Simulation summary

DFT (PBEsol) run on HfTi3O8 (C2/m), +0.75% shear strain between [100] and [010] finished: calculated minimum direct band gap = 1.936 eV
DFT (PBEsol) run on AgBP2S6, 2D sheet, +0.75% biaxial strain in its plane finished: calculated minimum direct band gap = 1.181 eV
DFT (PBEsol) run on CSi7 (I-42m) finished: calculated minimum direct band gap = 0.281 eV
HSE06@PBE run on sodium niobium oxide (R3m), +3.6% biaxial strain in the (11-20) plane finished: calculated minimum direct band gap = 5.132 eV; vs measured: unstrained NaNbO3 (Pbcm): smallest direct gap = 4.45 eV (295 K, spectroscopic ellipsometry)